Simulation summary

We ran GFN1-xTB (tight binding) on anatase TiO₂ (I4₁/amd, No. 141) (anatase polymorph as input) and found that its volume per atom is 10.2 Å3/atom. When TiO2 (I41/amd) is measured, the volume is 12.01 Å³/atom (diffraction).

We ran PET-MAD-S 1.6 (machine-learned potential) on Cs2 Si1 Te4 (P-1, No. 2) and found that its volume per atom is 44.7 Å3/atom.

We ran PET-OMAD-S (machine-learned potential) on O9 Sr3 Ti2 Zr1 (P4/mmm, No. 123) ((001) biaxial strain, ε = +3%) and found that its volume per atom is 13.2 Å3/atom.

We ran r2SCAN+rVV10 on Ge1 O2 Sn1 (P4mm, No. 99) and found that its volume per atom is 15.3 Å3/atom.

We ran r2SCAN on B6 Cr2 Th1 (Immm, No. 71) ([001] axis strained uniaxially by -2%) and found that its volume per atom is 9.3 Å3/atom. Measurements on unstrained B6 Cr2 Th1 (Immm) find a volume of 9.67 Å³/atom (diffraction).

When SiC (P3m1) (+1.5% biaxial strain in the (10-10) plane) is calculated with PET-OMAD-S (machine-learned potential), the volume per atom is 10.6 Å3/atom. Measurements on unstrained SiC (27-layer polytype, R3m) find a volume of 10.34 Å³/atom (diffraction).

When Co2AgCu2 (R-3m) (-1.2% biaxial strain in the (0001) plane) is calculated with EAM (force field), the volume per atom is 12.7 Å3/atom.

We ran PBEsol on Ge2OF5 (C2/m) and found that its volume per atom is 11.5 Å3/atom.